DFT results

With DFT-PBE, we obtain for L11 PtCu (space group #166) an average volume per atom of 13.9 A^3/atom. Calculations on Al2NP (space group #156) with MACE-MPA-0 (machine-learned potential) yield an average volume per atom of 15.2 A^3/atom. With DFT-PBE, we obtain for In2GaN3 (space group Cm) an average volume per atom of 14.5 A^3/atom. Calculations on In2Ga2AsSb3 (space group Cm) with PET-MAD-S 1.6+D3(BJ) (machine-learned potential) yield an average volume per atom of 29.7 A^3/atom. Calculations on MnP-type nickel monosilicide with DFT-PBE yield an average volume per atom of 12.2 A^3/atom. When it is measured, the volume is 12.15 Å³/atom (diffraction). Calculations on P2-sodium cobalt oxide with DFT-PBE yield an average volume per atom of 9.7 A^3/atom. Calculations on dipraseodymium trioxide (Pr2O3) (space group #164) with DFT-PBEsol yield an average volume per atom of 14.5 A^3/atom. Experiment gives Pr2O3 (P321) a volume of 15.40 Å³/atom (diffraction). With DFT-PBEsol, we obtain for Ru2SnSeS2 (space group Pc) an average volume per atom of 17.4 A^3/atom. Calculations on Cu3AgO2 (space group #166) with DFT-PBE yield an average volume per atom of 14.7 A^3/atom. Calculations on LiNbS3 (space group #161) with DFT-PBE yield an average volume per atom of 19.6 A^3/atom. With SevenNet-0 (machine-learned potential), we obtain for Sc2Pb4NbBiO12 (space group #25) an average volume per atom of 14.9 A^3/atom. With DFT-r2SCAN, we obtain for B1 zinc monoxide an average volume per atom of 9.8 A^3/atom. Experimentally, ZnO (P63mc) has a volume of 11.90 Å³/atom (293 K, diffraction). With CHGNet 0.3.0 (machine-learned potential), we obtain for calcium subnitride (Ca2N) (space group #166) (remark: doubtful: it relaxed to a cell whose proportions differ from the given one's by over 8%) an average volume per atom of 26.9 A^3/atom. Measurements on it find a volume of 24.02 Å³/atom (298 K, diffraction). Calculations on CoNiAl2 (space group #123) with DFT-PBE yield an average volume per atom of 11.9 A^3/atom. Calculations on ZrSn2SiO8 (space group #8) with rigid-ion Morse (force field) yield an average volume per atom of 27.6 A^3/atom. With DFT-r2SCAN, we obtain for TaW2Si6 (space group #12) an average volume per atom of 13.8 A^3/atom. With DFT-PBE, we obtain for HfMoN2 (space group P-6m2) an average volume per atom of 11.0 A^3/atom. With DFT (LDA), we obtain for hafnium germanate (HfGeO4) (space group #65) an average volume per atom of 10.7 A^3/atom. Measurements on HfGeO4 (I41/a) find a volume of 10.34 Å³/atom (diffraction). Calculations on Ru2NiSi6 (space group #71) with DFT-PBE yield an average volume per atom of 14.4 A^3/atom. With DFT (LDA), we obtain for ScTiN2 (space group #123) an average volume per atom of 9.9 A^3/atom. With MACE-MPA-0 (machine-learned potential), we obtain for Mg6CoNi2 (space group #3) an average volume per atom of 17.3 A^3/atom. With DFT-PBE, we obtain for Zn5CdS6 (space group #157) an average volume per atom of 21.1 A^3/atom. Calculations on CoNi2Si6 (space group #164) with PET-OMat-S (machine-learned potential) yield an average volume per atom of 13.1 A^3/atom. With DFT-PBEsol, we obtain for LaLuY2O6 (space group #8) an average volume per atom of 13.8 A^3/atom.